First-principles data

Formula; Symmetry; System; Method; Remark; Result; experiment
Cu3Au-type Pt₃Pb; -; -; AM05; -; density of electronic states g(E) within roughly 0.4 eV on either side of the Fermi level 0.357 states/eV per atom; -
Sr2Cu2AlGaN2; P21/m; 2 + 2 superlattice; r2SCAN; -; calculated electronic band gap 0.00 eV; -
Ba₂Ag₄Zn₂SiGe; Pmn2₁; 2/2 superlattice; r2SCAN; -; avg. distance from Ge to its 4 NNs 2.720 Å; -
Zn₄TeSSe₂; I4̄; 1/1 superlattice; Stillinger-Weber (force field); -; bulk elastic modulus 76 GPa; -
magnesium zinc carbide MgZnC; P4/nmm; 1/1 superlattice; mBJ; -; "reciprocal of the direction-averaged inverse hole effective mass 0.348 m0; median ħω of optical transitions 5.137 eV"; -
Pb2CdSnSe2S2; Pm; 1 + 1 superlattice; LDA; -; calculated electronic band gap 0.00 eV; -
BaSrCaIn₂Sb₄; Cm; 1/1 superlattice; MACE-MPA-0 (machine-learned potential); -; bulk elastic modulus 28 GPa; -
La₄Se₃S₃; Pm; 1/1 superlattice; HSE06; -; "threshold energy for strong absorption (10 per micrometer) 2.984 eV; reflectance at 589 nm 25.54 %; refractive index at 589 nm 3.041; extinction coefficient k at 589 nm 0.069; refractive index at 193 nm 2.275; extinction coefficient k at 193 nm 2.184"; -
rock-salt PbSe; Fm-3m; -; PET-MAD-S 1.6 (machine-learned potential); -; "polycrystalline longitudinal sound velocity 3.094 km s⁻¹; polycrystalline transverse sound velocity 1.655 km s⁻¹; θD from the mean sound velocity 178.0 K"; longitudinal speed of sound = 3200 m/s (300 K, ultrasonic pulse-echo), transverse speed of sound = 1750 m/s (300 K, ultrasonic pulse-echo), Debye temperature = 138 K (200 K, calorimetric)
orthorhombic potassium niobium oxide; -; -; HSE06; -; cell volume per atom 13.0 Å^3/atom; volume = 12.94 Å³/atom (diffraction)
zirconium platinum cobalt germanide Zr₂PtCo₃Ge₄; P4̄m2; -; LDA; doubtful: it includes the strain energy of another functional's geometry; formation energy per atom -0.63 eV/atom; -
niobium diboride; R3̄m; -; PBEsol; -; cell volume per atom 9.7 Å^3/atom; -